Simulation summary

Task: estimate the GGA-PBEsol result for In<sub>4</sub>N<sub>2</sub>PSb in P3m1, trigonal (biaxial ε<sub>∥</sub> = -2%, (0001) plane).
Answer: volume 21.2 Å³/atom

Task: estimate the LAK result for rock-salt hafnium nitride ([111] axis strained uniaxially by -1.2%).
Answer: volume 11.7 Å³/atom
When unstrained HfN (Fm-3m) is measured, the volume is 11.53 Å³/atom (diffraction).

Q: What does r²SCAN give for SnHfO<sub>4</sub> in Cmmm, orthorhombic?
A: The volume is 12.3 Å³/atom.

Q: What does r2SCAN+SOC give for Zn<sub>2</sub>AgTa in P4mm, tetragonal?
A: The volume is 15.6 Å³/atom.

Task: estimate the MACE-MPA-0 (machine-learned potential) result for Zn<sub>3</sub>InAu<sub>2</sub> in P-4m2, tetragonal.
Answer: volume 20.5 Å³/atom

Task: estimate the r²SCAN result for Ni<sub>2</sub>Mo in Fd-3m, cubic.
Answer: volume 11.9 Å³/atom

Task: estimate the PET-OMAD-S+D3(BJ) (machine-learned potential) result for ordered Mg<sub>0.125</sub>Hg<sub>0.25</sub>Zn<sub>0.625</sub>Se in P3m1, trigonal.
Answer: volume 23.5 Å³/atom

Q: What does PET-OMAD-S (machine-learned potential) give for GaCuSr in P6<sub>3</sub>/mmc, hexagonal?
A: The volume is 23.2 Å³/atom.

Task: estimate the rev-vdW-DF2 result for RhAg<sub>2</sub>CsF<sub>6</sub> in R-3, rhombohedral ([11-20] axis strained uniaxially by -0.8%).
Answer: volume 17.9 Å³/atom

Task: estimate the PET-MAD-S 1.6 (machine-learned potential) result for Cd<sub>2</sub>RaAs<sub>2</sub> in P-3m1, trigonal.
Answer: volume 29.1 Å³/atom

Q: What does GGA-PBEsol give for HfNbCAl in P6<sub>3</sub>mc, hexagonal?
A: The volume is 15.2 Å³/atom.

Task: estimate the r2SCAN+D3(BJ) result for ordered K<sub>0.5</sub>Na<sub>0.5</sub>CuTe<sub>0.75</sub>Se<sub>0.25</sub> in Cm, monoclinic.
Answer: volume 24.2 Å³/atom